Simulation summary

1. monoclinic ordered Sn0.5Ge0.25Si0.25O2 in P2/m, +0.75% biaxial strain parallel to (001): DFT-PBE volume per atom 10.7 Å³/atom
2. TaNb2N3 in I4/mmm: SevenNet-l3i5 (machine-learned potential) (remark: doubtful: it relaxed to a cell whose proportions differ from the given one's by over 8%) volume per atom 11.3 Å³/atom
3. trigonal TiWTaC3 in P3m1, -0.5% biaxial strain parallel to (0001): DFT-PBEsol volume per atom 10.3 Å³/atom
4. monoclinic ordered Sn0.25Si0.75O2 in C2/m, -1% biaxial strain parallel to (010): rigid-ion Morse (force field) volume per atom 9.1 Å³/atom
5. tetragonal ordered W0.5Mo1.5N in P-4m2, P-4m2 ordered phase, 50% dissimilar pairs: DFT-r2SCAN volume per atom 12.0 Å³/atom
6. trigonal PbSnZnTe3 in P3m1: rev-vdW-DF2 volume per atom 30.2 Å³/atom
7. PdNiZn2 in P4/mmm, -1.6% uniaxial strain along [110]: DFT-PBE volume per atom 13.3 Å³/atom
8. orthorhombic Mg2Cu3O5 in Imm2: DFT-PBEsol volume per atom 10.5 Å³/atom
9. hcp Ag: SevenNet-0 (machine-learned potential) volume per atom 18.1 Å³/atom; vs measured: volume 17.81 Å³/atom (diffraction)
10. orthorhombic RhCu in Pmma, -2.4% [010] uniaxial strain: MACE-MPA-0 (machine-learned potential) volume per atom 13.1 Å³/atom
11. monoclinic Ag5CuSn2 in Pm, -3.6% [001] uniaxial strain: DFT-PBE volume per atom 18.5 Å³/atom
12. orthorhombic Ni2GaBi in Pmn2_1: DFT-PBE volume per atom 16.3 Å³/atom